1. AlInN2 [P-4m2]: PET-OMat-S+D3(BJ) (machine-learned potential) V/N 12.8 A^3/atom
2. Cd2ZnSe3 [P3m1, trigonal]: MACE-MPA-0 (machine-learned potential) V/N 28.0 A^3/atom
3. GaBNSb [R3m]: rVV10 V/N 15.8 A^3/atom
4. Si6C [R3m], -2.25% uniaxial strain along [11-20]: PET-OMat-S (machine-learned potential) V/N 17.2 A^3/atom
5. Cd2LiGe [F-43m, cubic], P = 1.5 GPa: r2SCAN V/N 19.0 A^3/atom
6. AuIn2 [Fm-3m]: AM05 V/N 23.4 A^3/atom; vs measured: volume = 22.91 Å³/atom (diffraction)
7. ZrCo4Al8 [I4/mmm, tetragonal]: PW91 V/N 13.9 A^3/atom
8. MoTiN2 [P4/mmm]: MACE-MPA-0 (machine-learned potential) V/N 9.8 A^3/atom
9. Sc2Sb2S3Se3 [R3m, rhombohedral], P = 1 GPa: PET-OMat-S+D3(BJ) (machine-learned potential) V/N 23.0 A^3/atom
10. B2 TaRu [Pm-3m]: PBE V/N 15.9 A^3/atom; vs measured: volume = 16.19 Å³/atom (diffraction)
11. Pb3ZrSn2O9 [Pmm2]: MACE-MPA-0 (machine-learned potential) V/N 14.6 A^3/atom
12. In [Pm-3m, cubic]: revPBE+D3 V/N 29.2 A^3/atom; vs measured: In (I4/mmm): volume = 26.14 Å³/atom (diffraction)